First-principles data

Calculations on MnAuSn (No. 216) with r²SCAN yield a largest atomic moment of 4.25 μB, a magnetisation of 0.77 T, a size of the spin polarisation at Fermi level of 24 % and a lead of parallel spins over the best other order of 112 meV per magnetic atom. In the lab, it shows an ordered moment of 3.8 μB (for Mn) and a saturation moment per atom of 1.267 μB (saturation magnetisation).

With GGA-PBEsol, we obtain for KSn3Te4 (No. 65) a density of 5.86 g/cm³ and a states at Fermi level of 0.45 per eV per atom.

Calculations on Cs4SrBr6 (No. 167) with r2SCAN+rVV10 yield a volume of 42.3 Å³ per atom.

Calculations on the (101) surface of LaAu (No. 63) with r²SCAN yield a surface energy of 0.85 J/m².